Simulation summary

monoclinic Zn3Cd3S2Te2Se2 [Pm, no. 6]
functional: DFT-PBEsol
volume per atom: 25.8 Å^3/atom

orthorhombic PtNp [Cmcm, no. 63]
functional: DFT-PBEsol
volume per atom: 21.3 Å^3/atom

orthorhombic Ni4Zr3Ge2Si2 [Immm, no. 71]
functional: DFT-r2SCAN
volume per atom: 14.5 Å^3/atom

ErSF [P4/nmm]
functional: DFT-PBEsol
remark: not the ground state
volume per atom: 15.6 Å^3/atom
measured: volume = 15.94 Å³/atom (diffraction)

orthorhombic La3BaS4 [Cmmm, no. 65]
functional: DFT-PBEsol
volume per atom: 25.8 Å^3/atom

TiMn2Al [Fm-3m]
functional: DFT-PBEsol
volume per atom: 12.7 Å^3/atom

rhombohedral cadmium sulfide [R3m, no. 160]
functional: DFT-HSE06
volume per atom: 25.5 Å^3/atom
measured: CdS (F-43m): volume = 24.81 Å³/atom (diffraction)

triclinic TiAgLiK2S4 [P1, no. 1]
functional: DFT-r2SCAN
volume per atom: 24.7 Å^3/atom

orthorhombic Al5Cu2CoRu [Imm2, no. 44]
functional: DFT-PBEsol
volume per atom: 15.5 Å^3/atom

orthorhombic CdZn2S3 [Cmc21, no. 36]
functional: Stillinger-Weber (force field)
volume per atom: 21.4 Å^3/atom

TaTi4C5 [I4/m]
functional: PET-OMat-S (machine-learned potential)
volume per atom: 10.4 Å^3/atom

orthorhombic CoMnO4 [Imma, no. 74]
functional: DFT-PBEsol
volume per atom: 10.3 Å^3/atom

orthorhombic ordered SrCuSc0.5Al0.5N [Imma, no. 74]
functional: DFT-PBEsol
volume per atom: 18.0 Å^3/atom

trigonal In2AgAuPd [P3m1, no. 156]
functional: DFT-r2SCAN
volume per atom: 20.0 Å^3/atom

rhombohedral Mg8N4H3F [R-3m, no. 166]
functional: DFT-PBEsol
volume per atom: 11.1 Å^3/atom

orthorhombic SnPb2SSe2 [Imm2, no. 44]
functional: DFT-HSE06
volume per atom: 27.8 Å^3/atom